With DD-RSH-CAM, we obtain for LuBiV2O8 [No. 82] a calculated minimum direct band gap of 4.312 eV.

With PET-OMAD-S (machine-learned potential), we obtain for SrCuH3 [No. 36] a volume of 12 A^3/atom.

With PET-MAD-S 1.6 (machine-learned potential), we obtain for LiCuAl2Te4 [No. 82] (remark: without LO-TO splitting) a highest Γ-point phonon frequency of 351 1/cm.

Calculations on lithium indium ditelluride (LiInTe2) [No. 164] with hybrid DFT (HSE06) yield a calculated band gap E_g of 0.8 eV. As measured, LiInTe2 (tetragonal, I-42d) has a band gap of 1.5 eV (direct).

With PBEsol+SOC, we obtain for Ca2FeO2F2 [No. 139] a DOS near E_F (about ±0.2 eV) of 0.318 states/eV per atom, a max. atomic spin moment m_s of 2.878 μB and a maximum magnitude of the site-projected orbital moment of 0.036 μB.

Calculations on La2GdAl3Te6 [No. 1] with DFT (PBEsol) yield a density of 6.477 g/cm^3, a ⟨d_NN⟩ of 2.850 Å, a cell parameter a of 6.135 Å, a b of 7.588 Å, a length of lattice vector c of 7.589 Å and an average distance d_avg from La to the 9 nearest atoms of 3.240 Å.

Calculations on Fr2NaAlF6 [No. 225] with DFT (r2SCAN) (remark: doubtful) yield a direction-averaged hole mass m_h (harmonic mean) of 3.189 m_e.

With DFT (LDA), we obtain for LiNbRhTl [No. 216] a direction-averaged hole mass m_h (harmonic mean) of 0.284 m_e.

With r2SCAN+SOC, we obtain for AgCuSn [Amm2] a DOS near E_F (about ±0.2 eV) of 0.308 states/eV per atom and an average v_F of 10.20 10⁵ m/s.

Calculations on Rh3CoGa2 [No. 164] with DFT (PBEsol) yield a softest optical mode frequency at q = 0 (negative if unstable) of 129.2 1/cm.

Calculations on CaGeTe2 [No. 6] with MACE-MPA-0 (machine-learned potential) yield a softest optical mode frequency at q = 0 (negative if unstable) of 46.20 1/cm.

With SCAN0, we obtain for ZnIn2S2Se2 [No. 1] (external pressure of 6 GPa) a calculated band gap E_g of 3.2 eV.

Calculations on ordered Sn0.5Ge2.5N4 [No. 6] with hybrid DFT (HSE06) yield a compression modulus of 181 GPa.

Calculations on Cs2TeCl4I2 [No. 139] (external pressure of 1.5 GPa) with TM yield a calculated band gap E_g of 1.6 eV.

With DFT (LDA), we obtain for NbRhAg2 [No. 123] (cell parameters taken from NbRhCo2) a calculated band gap E_g of 0.0 eV.

With DFT (PBEsol), we obtain for LiIrSe2 [No. 166] (remark: without LO-TO splitting) a highest Γ-point phonon frequency of 213 1/cm.

With HSEsol, we obtain for scandium monoantimonide (ScSb) [No. 194] (external pressure of 1 GPa) a volume of 25 A^3/atom. As measured, ScSb (Fm-3m) at ambient pressure has a volume of 25.14 Å³/atom (diffraction).

Calculations on MgYCuP2 [Cm] with r2SCAN+D3(BJ)-ATM yield a calculated band gap E_g of 0.4 eV.

With PET-OMAD-S (machine-learned potential), we obtain for In2Al3AsP4 [No. 160] a compression modulus of 72 GPa.

Calculations on PtAuAg2 [No. 99] with EAM (force field) yield a second-order elastic constant C44 of 47.47 GPa, a Poisson's ratio ν_H in the Hill approximation of 0.372, a longitudinal sound velocity v_l (polycrystalline) of 3.384 km s⁻¹, a transverse acoustic velocity v_T in polycrystalline form of 1.525 km s⁻¹ and an elastic-constant Debye temperature T_D of 202.0 K.

Calculations on BaNi2Pb2O7 [I4/mmm] with hybrid DFT (HSE06) (remark: not the ground state) yield a total magnetic moment per atom of 0.3 μB per atom.

Calculations on TiCd2 [No. 191] with DFT (PBEsol) yield a compression modulus of 96 GPa.

Calculations on LaIrSiO [No. 129] with LAK yield a ΔH_f of -2.0 eV atom⁻¹.

Calculations on ZrTiPt2Si2 [No. 115] (-4.5% biaxial strain parallel to (001)) with PET-OMAD-S (machine-learned potential) yield an E_strain of 52.94 meV per atom and an average of the two in-plane principal stresses (tension taken as positive) of -11.03 GPa.